Computed values

Calculations on Ba3 P4 Zn2 (C2/m) with N12 yield a V/N of 24.7 Å^3/atom. Calculations on Cl1 Cs3 F2 (P-3m1) with DFT-PBEsol yield a V/N of 30.5 Å^3/atom. With r²SCAN+rVV10, we obtain for Mg1 Ni4 P2 (R-3m) a V/N of 12.4 Å^3/atom. With DFT-r2SCAN, we obtain for Cu4 Fe1 Pt3 (P-1) a V/N of 13.3 Å^3/atom. In experiments on Al2 Si2 Sr3 (Immm), the volume is 26.64 Å³/atom (diffraction). With DFT-PBEsol, we obtain for Al2 Si2 Sr3 (Immm) a V/N of 27.0 Å^3/atom. With EAM (force field), we obtain for Al3 Co1 Cu1 (R3m) a V/N of 14.6 Å^3/atom. Calculations on ordered In0.25Al0.75P0.5Sb0.25As0.25 (Cm) with PET-MAD-S 1.6 (machine-learned potential) yield a V/N of 24.4 Å^3/atom. With DFT-r2SCAN, we obtain for In1 Pd2 Si1 Sr1 (P4/nmm) a V/N of 20.6 Å^3/atom. When Sn2 Ta1 (Fddd) is measured, the volume is 22.04 Å³/atom (diffraction). With r²SCAN+SOC, we obtain for Sn2 Ta1 (I4/mcm) a V/N of 22.3 Å^3/atom. Calculations on ordered In0.25Ga0.75As0.125P0.375Sb0.5 (Fmm2) with DFT-r2SCAN yield a V/N of 26.1 Å^3/atom. Calculations on Ir5 Nb1 V2 (Amm2) with DFT-PBEsol yield a V/N of 14.1 Å^3/atom. Calculations on N1 Ti3 Zn1 (P63/mmc) with DFT-PBEsol yield a V/N of 13.3 Å^3/atom. Calculations on Ca1 Ir1 Ta1 (P4/nmm) with DFT-r2SCAN yield a V/N of 23.5 Å^3/atom. Calculations on Cs1 Ir1 S2 (P63/mmc) with r²SCAN+D3(BJ) yield a V/N of 22.0 Å^3/atom. With DFT-r2SCAN, we obtain for ordered Fr2PdSb0.5As0.5 (Amm2) a V/N of 41.7 Å^3/atom. With DFT-HSE06, we obtain for Mg2Zn6SeSTe6 (Cm) a V/N of 27.9 Å^3/atom. Calculations on Ta4Nb4Pb (Imm2) with DFT-PBEsol yield a V/N of 18.3 Å^3/atom. With MS0, we obtain for Bi1 Fe1 Sb1 Sc3 Ti3 (P-6) (remark: doubtful) a V/N of 20.4 Å^3/atom. Calculations on Al5 As6 In1 (Pm) with PET-MAD-S 1.6 (machine-learned potential) yield a V/N of 23.8 Å^3/atom. Calculations on Cd1 Pb2 S2 Se1 (P1) with MACE-MPA-0 (machine-learned potential) yield a V/N of 27.8 Å^3/atom. Calculations on Ge2 Sc1 Y2 (P4/mbm) with DFT-PBEsol yield a V/N of 22.2 Å^3/atom. With DFT-PBEsol, we obtain for Au1 Ba2 F1 O2 (R-3m) a V/N of 21.9 Å^3/atom. With MACE-MPA-0 (machine-learned potential), we obtain for Co3 Fe1 Pd1 (Cmcm) a V/N of 12.3 Å^3/atom. With DFT-PBEsol, we obtain for F1 Li1 Sr1 Te1 (P4/nmm) a V/N of 21.4 Å^3/atom.